{"compound": "trigonal Cd1 Hg3 S8 Zn4", "space_group": "P3m1", "method": "HSE06 hybrid DFT", "theoretical largest gap near E_F [eV]": 1.274, "theoretical energy of the lowest unoccupied state relative to the highest occupied state [eV]": 1.274}
{"compound": "orthorhombic Ge3 N8 Si1 Zr2", "space_group": "Imm2", "method": "HSE06 hybrid DFT", "theoretical largest gap near E_F [eV]": 1.329, "theoretical energy of the lowest unoccupied state relative to the highest occupied state [eV]": 1.329}
{"compound": "orthorhombic Al1 In3 N8 Sc4", "space_group": "Pmm2", "method": "HSE06 hybrid DFT", "theoretical largest gap near E_F [eV]": 1.417, "theoretical energy of the lowest unoccupied state relative to the highest occupied state [eV]": 1.417}
{"compound": "CrPd2O6", "system": "sheet", "method": "HSEsol", "remark": "doubtful", "theoretical largest gap near E_F [eV]": 1.426}
{"compound": "delafossite AgAlO2", "space_group": "R-3m", "system": "Sb atom occupying an Al lattice site (SbAl), 1 in 16", "experiment": "undoped AgAlO2 (3-layer polytype, R-3m): band gap 3.2 eV (powder, diffuse reflectance)", "method": "DD-r²SCANH", "theoretical largest gap near E_F [eV]": 2.156, "theoretical energy of the lowest unoccupied state relative to the highest occupied state [eV]": 0.000}
{"compound": "monoclinic Cd2 S1 Se4 Zn3", "space_group": "C2", "system": "neutral Se-on-S antisite defect (SeS), 40-atom cell", "method": "DFT (PBEsol)", "theoretical largest gap near E_F [eV]": 0.971, "theoretical energy of the lowest unoccupied state relative to the highest occupied state [eV]": 0.971}
{"compound": "KNa2AsI6", "space_group": "R3", "system": "Ge substituting for As, 1 in 4", "method": "LC-ωPBE", "remark": "doubtful", "theoretical largest gap near E_F [eV]": 4.940}
{"compound": "Rb2As3", "space_group": "Fmmm", "system": "neutral As vacancy (site 2 of 2), 30-atom cell", "method": "DD-r²SCANH", "remark": "doubtful", "theoretical largest gap near E_F [eV]": 0.834}